Task: estimate the DFT-PBEsol result for wurtzite gallium nitride (P63mc) (-1.5% uniaxial strain along [0001]).
Answer: lattice constant a 3.192 Å, lattice constant c 5.108 Å, density 6.168 g/cm³, mean distance to the nearest neighbour 1.940 Å, shortest distance from Ga to its first shell of neighbours 1.940 Å and longest distance from Ga to its first shell of neighbours 1.943 Å
As measured, unstrained GaN (P63mc) has a = 3.189, c = 5.186 Å (300 K). As measured, unstrained GaN (hexagonal, P63mc) has a density of 6.1 g/cm³ (293 K).

Task: estimate the DFT-PBEsol result for TiHf2NbO8 (Cmmm) (+2.4% biaxial strain in the (001) plane).
Answer: lattice constant a 6.860 Å, lattice constant b 6.924 Å, lattice constant c 6.119 Å, density 7.149 g/cm³, mean distance to the nearest neighbour 2.035 Å and shortest distance from Hf to its first shell of neighbours 2.048 Å

Q: What does DFT (r2SCAN) give for AgCu2In (F-43m)?
A: The lattice constant a is 6.275 Å, the density is 9.402 g/cm³, the mean distance to the nearest neighbour is 2.717 Å, the shortest distance from Cu to its first shell of neighbours is 2.717 Å and the longest distance from Cu to its first shell of neighbours is 2.717 Å.

Task: estimate the DFT-PBEsol result for BaSr2Sn3O9 (P4/mmm).
Answer: lattice constant a 4.084 Å, lattice constant c 12.25 Å, density 6.604 g/cm³, mean distance to the nearest neighbour 2.205 Å, shortest distance from Sn to its first shell of neighbours 2.027 Å and longest distance from Sn to its first shell of neighbours 2.069 Å

Q: What does DFT-PBE give for defect chalcopyrite mercury indium selenide (+0.75% biaxial strain in the (001) plane)?
A: The lattice constant a is 6.063 Å, the lattice constant c is 11.71 Å, the density is 5.753 g/cm³, the mean distance to the nearest neighbour is 2.655 Å, the shortest distance from In to its first shell of neighbours is 2.644 Å and the longest distance from In to its first shell of neighbours is 2.644 Å.
As measured, unstrained HgIn2Se4 (defect chalcopyrite, I-4) has a density of 6.3 g/cm³. As measured, unstrained HgIn2Se4 (I-4) has a = 5.764, c = 11.8 Å.

Task: estimate the DFT-PBEsol result for ErYHgCd (F-43m).
Answer: lattice constant a 7.356 Å, density 9.499 g/cm³ and mean distance to the nearest neighbour 3.185 Å

Q: What does DFT-PBE give for SrAg4PbO4 (C2) (+1.5% biaxial strain in the (010) plane)?
A: The lattice constant a is 9.061 Å, the lattice constant b is 8.777 Å, the lattice constant c is 6.508 Å, the density is 6.830 g/cm³, the mean distance to the nearest neighbour is 2.147 Å and the shortest distance from Ag to its first shell of neighbours is 2.089 Å.

Task: estimate the DFT-PBE result for GeSiCSn (Cm) (+1.5% uniaxial strain along [001]).
Answer: lattice constant a 13.54 Å, lattice constant b 3.146 Å, lattice constant c 7.346 Å, density 5.056 g/cm³, mean distance to the nearest neighbour 2.108 Å and shortest distance from Si to its first shell of neighbours 1.811 Å

Task: estimate the DFT-PBEsol result for a sheet of TiOCl.
Answer: lattice constant a 3.210 Å, lattice constant b 3.990 Å, mean distance to the nearest neighbour 2.131 Å, height between the outermost atoms 4.930 Å, shortest distance from Cl to its first shell of neighbours 2.399 Å and longest distance from Cl to its first shell of neighbours 2.399 Å

Q: What does PBE+U give for RbKFe2F6 (P4/mmm)?
A: The lattice constant a is 5.921 Å and the lattice constant c is 4.262 Å.

Task: estimate the DFT (r2SCAN) result for CaPd2Ge2 (I4/mmm) (-1.5% biaxial strain in the (001) plane).
Answer: lattice constant a 4.225 Å, lattice constant c 10.37 Å, density 7.147 g/cm³, mean distance to the nearest neighbour 2.648 Å, shortest distance from Ge to its first shell of neighbours 2.500 Å and longest distance from Ge to its first shell of neighbours 2.509 Å
Experimentally, unstrained CaPd2Ge2 (ThCr2Si2-type tetragonal, I4/mmm) has a = 4.322, c = 9.967 Å (300 K, powder XRD).

Q: What does DFT-PBE give for Co3Sn2S2 (R-3m) (no spin)?
A: The lattice constant a is 5.381 Å, the lattice constant c is 13.16 Å, the density is 7.218 g/cm³ and the mean distance to the nearest neighbour is 2.315 Å.
As measured, Co3Sn2S2 (rhombohedral, R-3m) has a density of 7.29 g/cm³ (123 K, calculated from X-ray cell). As measured, Co3Sn2S2 (shandite, R-3m) has a = 5.375 Å (X-ray diffraction).

Q: What does DFT-PBE give for ordered Ge0.375Sn0.375Si0.25 (Cm) (at 1.5 GPa)?
A: The lattice constant a is 10.45 Å, the lattice constant b is 4.224 Å, the lattice constant c is 10.19 Å, the density is 4.654 g/cm³, the mean distance to the nearest neighbour is 2.503 Å and the shortest distance from Sn to its first shell of neighbours is 2.584 Å.

Task: estimate the rVV10 result for Sn4SiC3 (Pmm2) (at 0.5 GPa).
Answer: lattice constant a 3.014 Å, lattice constant b 3.555 Å, lattice constant c 14.45 Å, density 5.783 g/cm³, mean distance to the nearest neighbour 2.235 Å and shortest distance from Sn to its first shell of neighbours 2.125 Å

Task: estimate the DFT-PBE result for CoAg (P63/mmc) (spins alternating (0001) planes).
Answer: lattice constant a 2.722 Å, lattice constant c 9.116 Å, density 9.471 g/cm³ and mean distance to the nearest neighbour 2.722 Å

Q: What does r2SCAN+D3(BJ) give for AuGaSSe (Cm) (+1% biaxial strain in the (001) plane)?
A: The lattice constant a is 10.27 Å, the lattice constant b is 4.386 Å, the lattice constant c is 3.998 Å, the density is 6.998 g/cm³, the mean distance to the nearest neighbour is 2.394 Å and the shortest distance from Ga to its first shell of neighbours is 2.337 Å.

Task: estimate the DFT-PBEsol result for GaAl3N4 (Cm) (-1% biaxial strain in the (001) plane).
Answer: lattice constant a 11.33 Å, lattice constant b 3.099 Å, lattice constant c 5.433 Å, density 4.066 g/cm³, mean distance to the nearest neighbour 1.889 Å and shortest distance from Al to its first shell of neighbours 1.876 Å

Q: What does r2SCAN+D3(BJ) give for TiSnTe4 (P2/m) (at 4 GPa)?
A: The lattice constant a is 6.077 Å, the lattice constant b is 3.791 Å, the lattice constant c is 7.126 Å, the density is 6.852 g/cm³, the mean distance to the nearest neighbour is 2.769 Å and the mean distance from the Sn site to its 6 nearest neighbours is 2.915 Å.

Q: What does DFT-PBE give for a sheet of AuBr?
A: The lattice constant a is 6.030 Å and the height between the outermost atoms is 3.997 Å.

Task: estimate the DFT-PBE result for CuGaAsCl (Cc) (-1.5% uniaxial strain along [010]).
Answer: lattice constant a 8.545 Å, lattice constant b 7.781 Å, lattice constant c 7.092 Å, density 4.179 g/cm³, mean distance to the nearest neighbour 2.338 Å and shortest distance from Cl to its first shell of neighbours 2.301 Å

Q: What does DFT (r2SCAN) give for La2LuAl3O9 (Cmmm) (at 6 GPa)?
A: The lattice constant a is 5.253 Å, the lattice constant b is 15.73 Å, the lattice constant c is 3.708 Å, the density is 7.346 g/cm³, the mean distance to the nearest neighbour is 1.998 Å and the shortest distance from Al to its first shell of neighbours is 1.845 Å.

Q: What does DFT (r2SCAN) give for TaSbO5 (I4mm) (at 4 GPa)?
A: The lattice constant a is 5.270 Å, the lattice constant c is 9.016 Å, the density is 5.076 g/cm³, the mean distance to the nearest neighbour is 1.879 Å, the shortest distance from Sb to its first shell of neighbours is 1.895 Å and the longest distance from Sb to its first shell of neighbours is 1.896 Å.

Task: estimate the DFT-PBEsol result for spinel GeFe2O4.
Answer: lattice constant a 8.342 Å, density 5.682 g/cm³, mean distance to the nearest neighbour 1.875 Å, shortest distance from Ge to its first shell of neighbours 1.786 Å and longest distance from Ge to its first shell of neighbours 1.786 Å
Experimentally, it has a = 8.409 Å (spinel, natural brunogeierite) and a density of 5.55 g/cm³ (spinel).

Task: estimate the PBE+D3(BJ) result for TaSe2 (tantalum diselenide) (R-3m).
Answer: lattice constant a 3.432 Å, lattice constant c 18.96 Å, density 8.732 g/cm³ and mean distance to the nearest neighbour 2.596 Å
In experiments on it, a = 3.428, c = 19.1 Å (3R, phase reported at Ta excess x 0.03-0.25) and the density is 8.593 g/cm³ (CdCl2 type, powder, X-ray density).

Task: estimate the DFT-PBE result for Nd2Cu9Fe3P7 (P-6).
Answer: lattice constant a 9.456 Å and lattice constant c 3.863 Å

Task: estimate the DFT-PBE result for ordered GaP0.75As0.25 (Amm2) (at 3 GPa).
Answer: lattice constant a 3.887 Å, lattice constant b 7.772 Å, lattice constant c 10.98 Å, density 4.472 g/cm³, mean distance to the nearest neighbour 2.366 Å and shortest distance from As to its first shell of neighbours 2.413 Å

Q: What does DFT-PBEsol give for WMo2Si6 (C222)?
A: The lattice constant a is 4.579 Å, the lattice constant b is 7.925 Å, the lattice constant c is 6.581 Å, the density is 7.568 g/cm³, the mean distance to the nearest neighbour is 2.553 Å and the shortest distance from W to its first shell of neighbours is 2.572 Å.

Q: What does PBE+U give for GdTlMo2O8 (P4/nnc)?
A: The lattice constant a is 6.348 Å and the lattice constant c is 9.536 Å.

Q: What does PBE+U give for Mg3RhFeO6 (C2/c)?
A: The lattice constant a is 8.284 Å, the lattice constant b is 8.806 Å, the lattice constant c is 6.836 Å and the β of the conventional cell is 95.50 °.

Task: estimate the DFT-PBEsol result for LaBiSc2O6 (R32) (at 7.5 GPa).
Answer: lattice constant a 5.672 Å, lattice constant c 13.43 Å, density 7.105 g/cm³, mean distance to the nearest neighbour 2.102 Å and mean distance from the Sc site to its 6 nearest neighbours 2.054 Å

Q: What does PBE+D3(BJ) give for Zn2SbBr (P3m1) (+1% uniaxial strain along [1-100])?
A: The lattice constant a is 4.422 Å, the lattice constant c is 6.874 Å, the density is 4.792 g/cm³, the mean distance to the nearest neighbour is 2.588 Å, the shortest distance from Br to its first shell of neighbours is 2.708 Å and the longest distance from Br to its first shell of neighbours is 2.925 Å.

Task: estimate the DFT-PBE result for NaCu3F7 (C2/c) (-3% biaxial strain in the (010) plane) (remark: doubtful).
Answer: lattice constant a 11.94 Å, lattice constant b 7.734 Å, lattice constant c 6.826 Å, density 4.215 g/cm³, mean distance to the nearest neighbour 1.944 Å and shortest distance from F to its first shell of neighbours 1.900 Å
As measured, NaCu3F7 (C2/c) has a = 12.124, b = 7.344, c = 6.924 Å (diffraction structure refinement, on the paper's own axes).